First-principles data

Crystal; Symmetry; System; Method; Remark; Result; experiment
rhombohedral TiBi2ScO6; R3, no. 146; -; SevenNet-l3i5 (machine-learned potential); -; "modulus of rigidity (Hill average) 30.97 GPa; VRH-averaged elastic modulus E 77.93 GPa; C11 123.7 GPa; C12 62.26 GPa; C13 24.89 GPa; C33 60.69 GPa"; -
monoclinic Ti3HfSi2Ge2; Pm, no. 6; -; r2SCAN; -; density of states N(E) averaged over approximately EF ± 0.2 eV 0.258 states/eV per atom; -
4H-ZnS; P63mc; started as P63mc; r2SCAN; -; lowest zone-centre optic mode frequency (negative when imaginary) 57.03 1/cm; -
ZrSSe; -; 2D form; HSE06@PBE; -; theoretical Eg^dir 1.591 eV; -
rhombohedral GaScO3; R32, no. 155; -; PBE; -; effective mass of electrons 0.43 m_0; -
tetragonal MgCaF4; P4/mmm, no. 123; +1% biaxial strain in the (100) plane; WC; -; theoretical Eg^dir 6.161 eV; -
monoclinic NaOH; -; -1.6% uniaxial strain along [001]; PBE; -; average volume per atom 11.1 Å^3/atom; unstrained NaOH (P21/m): volume 10.98 Å³/atom (diffraction)
cubic ZrSrO3; Pm-3m, no. 221; -; GW (G0W0@LDA); -; theoretical energy band gap 5.08 eV; -
tetragonal TiHfSr2O6; P4/mmm, no. 123; +3% biaxial strain in the (110) plane; PBEsol; -; "E(ε) − E(0) 25.46 meV per atom; direction-averaged in-plane stress σip (positive for tension) 10.24 GPa"; -
trigonal MnCrPAs; P3m1, no. 156; -; PBEsol; -; average volume per atom 13.7 Å^3/atom; -
trigonal RuV2TaCN3; P3m1, no. 156; -; vdW-DF; -; density of states at the Fermi energy 0.600 states/eV per atom; -
hexagonal WZrB4; P-6m2, no. 187; -; optB86b-vdW; doubtful: it includes the strain energy of another functional's geometry; heat of formation -0.51 eV per atom; -
monoclinic WCd2ZnN4; Pc, no. 7; +0.75% biaxial strain in the (001) plane; PBEsol; -; average volume per atom 14.1 Å^3/atom; -
orthorhombic GaIn3PSb2As; Pmm2, no. 25; -3% uniaxial strain along [001]; r2SCAN; doubtful: the gap is so narrow that the bands may be crossed or inverted; theoretical Eg^dir 0.095 eV; -
SnHfS2Te2; -; 2D form, +3% uniaxial strain in its plane, at right angles to a shortest lattice vector, other dimensions held; PBEsol; doubtful; electron work function 5.50 eV; -
Ti2S3Se; -; 2D form, on the lattice of Hf2S3Se; PBE; -; electron affinity (EA) 5.51 eV; -